CuAlO₂ in P3m1, no. 156
functional: SevenNet-0 (machine-learned potential)
bulk modulus K: 118 GPa
measured: CuAlO2 (R-3m): bulk modulus 200 GPa (high-pressure X-ray diffraction)

Ge₇C in P4̄3m, no. 215
functional: GFN1-xTB (tight binding)
bulk modulus K: 84 GPa

ordered Ge₀.₅Sn₀.₅O₂ in Cmmm, no. 65
functional: rigid-ion Morse (force field)
bulk modulus K: 247 GPa

zinc-blende ZnSe in F4̄3m, no. 216
functional: SevenNet-0+D3(BJ) (machine-learned potential)
bulk modulus K: 65 GPa
measured: bulk modulus 62 GPa (zincblende, ultrasonic)

Al₃NP₂ in I4̄m2, no. 119
functional: r²SCAN
bulk modulus K: 115 GPa

B2 NiGa in Pm-3m, on the lattice of NiAl
functional: revTPSS
bulk modulus K: 188 GPa

CuGaW₂O₈ in P2, no. 3
functional: MACE-MPA-0 (machine-learned potential)
bulk modulus K: 144 GPa

BiNbCl₈ in C2/m, no. 12
functional: PET-OMat-S+D3(BJ) (machine-learned potential)
bulk modulus K: 12 GPa

CuAu-ordered In₀.₅Ga₀.₅P in P4̄m2, no. 115
functional: PET-OMat-S (machine-learned potential)
bulk modulus K: 67 GPa

Lu₄Bi₃P in Pm3̄m, no. 221
functional: revTPSS
bulk modulus K: 67 GPa

Zr2CB in P4/mmm, on the lattice of Zr2CN
functional: MACE-MPA-0 (machine-learned potential)
bulk modulus K: 305 GPa

α-PbO2 in Pbcn
functional: PET-OMat-S (machine-learned potential)
bulk modulus K: 103 GPa
measured: bulk modulus 141 GPa (II)

VB₂ in P6/mmm, no. 191, keeping the TaB₂ lattice
functional: PET-OMat-S (machine-learned potential)
bulk modulus K: 129 GPa
measured: VB2 (P6/mmm): bulk modulus 262 GPa (high-pressure X-ray diffraction)

Fe₂CoNi in P4/mmm, no. 123
functional: MEAM (force field)
bulk modulus K: 196 GPa

Zn₃SeTe₂ in P3̄m1, no. 164
functional: GGA-PBEsol
bulk modulus K: 70 GPa

B2 AuCd in Pm3̄m, no. 221
functional: GGA-PBEsol
bulk modulus K: 116 GPa

Cd₂PI in R3̄m, no. 166
functional: MACE-MPA-0 (machine-learned potential)
bulk modulus K: 46 GPa

In2AlPAs2 in I-4m2
functional: DFT-LDA
bulk modulus K: 68 GPa

In₂Ga₃AlP₆ in P3m1, no. 156
functional: PET-MAD-S 1.6 (machine-learned potential)
bulk modulus K: 74 GPa

CdHg2S3 in Cm
functional: Stillinger-Weber (force field)
bulk modulus K: 66 GPa

WZn₃ in Pm3̄m, no. 221
functional: GGA-PBEsol
bulk modulus K: 169 GPa

face-centered cubic Pt
functional: GGA-PBEsol
bulk modulus K: 285 GPa
measured: bulk modulus 278 GPa

TiZrGe in Cmcm, no. 63
functional: GGA-PBE
bulk modulus K: 123 GPa

Pt₇Li in Fm3̄m, no. 225, keeping the Pt₇Cu lattice
functional: GGA-PBEsol
bulk modulus K: 248 GPa